Calculated properties

We ran HSEsol on the (100) face of NaZnP (space group P4/nmm, No. 129) (film thickness 6.0 Å) and found that its theoretical direct band gap is 1.102 eV.
Measurements on bulk TiO2 (anatase, I41/amd) find a smallest direct gap of 3.5 eV. We ran HSE on the (100) face of anatase TiO2 (film thickness 7.6 Å) and found that its theoretical direct band gap is 4.349 eV.
When MgScGaO4 (space group R3m, No. 160) is calculated with GGA-PBE, the theoretical direct band gap is 3.130 eV.
When a sheet of In2SeS (space group R3m) (2 layers) is calculated with GLLB-SC, the theoretical direct band gap is 2.176 eV.
When the (11-20) surface of ScAlO3 (space group R3c) (10.2 Å film) is calculated with GGA-PBE, the theoretical direct band gap is 3.859 eV.
When a (0001) slab of Al2O3 (slab thickness of about 9 Å) is calculated with HSE, the theoretical direct band gap is 6.493 eV.
When the (110) surface of TiSnS4 (space group Imma) (10.2 Å film) is calculated with GGA-PBE, the theoretical direct band gap is 0.860 eV.
When diaspore (HAlO2) (space group Pnma, No. 62) is calculated with r²SCAN+rVV10, the theoretical direct band gap is 6.289 eV.
When a sheet of Hf2ZrS6 (space group C2/m) (2 layers) is calculated with HSE06@PBE, the theoretical direct band gap is 2.208 eV.
Experiment gives In0.5Al0.5P (zincblende random alloy, F-43m) a smallest direct gap of 2.6 eV (film, low-temperature optical absorption). We ran HSE06@PBE on InAlP2 (space group P-4m2) and found that its theoretical direct band gap is 2.136 eV.
When Bi2Se3 (tetradymite, R-3m) is measured, the band gap is 0.27 eV (298 K). We ran HSE06@PBE on guanajuatite (Bi2Se3) and found that its theoretical direct band gap is 1.521 eV.
We ran PBE+D3(BJ) on a (110) slab of CuCl (thickness ~9 Å, I replacing the outermost Cl atoms) and found that its theoretical direct band gap is 0.865 eV.
We ran GGA-PBE on the (001) surface of KO4I (space group I41/a) (9.7 Å film) and found that its theoretical direct band gap is 2.496 eV.
Experiment gives bulk CuAlS2 (I-42d) a band gap of 3.6 eV (direct). When the (110) face of chalcopyrite CuAlS2 (film thickness 7.6 Å) is calculated with HSEsol, the theoretical direct band gap is 3.111 eV.
Experiment gives PbSe (rocksalt, Fm-3m) a smallest direct gap of 0.29 eV (300 K). We ran HSE06@PBE on PbSe (space group Cmcm, No. 63) and found that its theoretical direct band gap is 1.199 eV.
We ran HSE06@PBE on a two-dimensional (2D) nanosheet of BiSbS3 (space group R3m, No. 160) (1L) and found that its theoretical direct band gap is 1.704 eV.